HSE06 run on Cd13Br24 (space group P-3) finished: computed band gap = 0.90 eV
r2SCAN+U run on monoclinic V3(PO4)2 (vanadium(II) phosphate) (space group No. 12) finished: density = 4.27 g/cm³
r²SCAN run on monoclinic Al6Ge3Mn4Ni5O24 (space group No. 8) finished: bulk modulus = 192 GPa
r²SCAN run on tetragonal CoMo(101) slab (space group No. 123) finished: surface energy = 2.84 J/m²
r²SCAN run on MoPdAg2 (space group P4/nmm) finished: volume = 16.3 Å³ per atom
r2SCAN+rVV10 run on monoclinic CuPtSe2 (space group No. 11) finished: density = 9.21 g/cm³, energy above competing phases = 36 meV/atom, cohesive energy = 4.22 eV/atom, states at Fermi level = 0.19 per eV per atom
HSE06+D3 run on beta-TeO2 (space group Pbca) finished: computed least direct gap = 3.34 eV, density = 5.89 g/cm³, energy above competing phases = -62 meV/atom [experimental value: optical gap 3.7 eV (optical absorption), density 5.9 g/cm³ (orthorhombic, 298 K)]
r²SCAN run on orthorhombic Ag2F2KN2NaO6(100) slab (space group No. 44) finished: ionization potential = 5.73 eV
r²SCAN run on K2Mn3AlGe4 (space group P4/nmm) finished: net magnetic moment = 0.00 μB per atom
r²SCAN run on orthorhombic OZr3(021) slab (space group No. 65) finished: work function = 3.65 eV
r2SCAN+rVV10 run on CaHg2O3 (space group C2/c) finished: computed least direct gap = 2.11 eV
r2SCAN+rVV10 run on Cu2AgP2 (space group I4/mmm) finished: volume = 14.7 Å³ per atom
r²SCAN run on cubic InMg2O4 (space group No. 227) finished: largest atomic moment = 0.24 μB, magnetisation = 0.14 T, size of the spin polarisation at Fermi level = 99 %, lead of parallel spins over the best other order = 8 meV per magnetic atom
HSE06 run on Cd3InCr8AsSe3S12 (space group Pm) finished: computed band gap = 1.34 eV
r²SCAN run on hexagonal O5RuSr (space group No. 181) (remark: the magnetic order is undecided) finished: net magnetic moment = 0.05 μB per atom
a fit to the RPA's screening (on r2SCAN's bands) run on cubic As2BaO6 (space group No. 227) finished: inverse range of the screening = 1.43 Å⁻¹
r2SCAN+U run on monoclinic AsFe3O6 (space group No. 8) finished: shear modulus = 22 GPa, Young's modulus = 58 GPa
r2SCAN+U run on monoclinic NiO3Pd2 (space group No. 12) finished: largest atomic moment = 1.62 μB, magnetisation = 0.02 T, size of the spin polarisation at Fermi level = 38 %, lead of parallel spins over the best other order = -36 meV per magnetic atom
r²SCAN run on trigonal ordered Sr0.5Ca0.5Sn2 (space group No. 164) finished: bulk modulus = 40 GPa
r2SCAN+U run on Zn2CoMnO4 (space group Pc) finished: shear modulus = 35 GPa, Young's modulus = 96 GPa
r2SCAN+U run on Cu3CdTc4O12 (space group Im-3) (remark: the magnetic order is undecided) finished: largest atomic moment = 1.50 μB, magnetisation = 0.00 T
r²SCAN run on Ba2SrAl2N4 (space group P21/c) finished: formation energy = -1.15 eV per atom
r2SCAN+rVV10 run on Ca2ThTe4 (space group Cmmm) finished: volume = 36.4 Å³ per atom
r2SCANh run on monoclinic Bi2Cs3Cu3S6 (space group No. 12) finished: volume = 28.2 Å³ per atom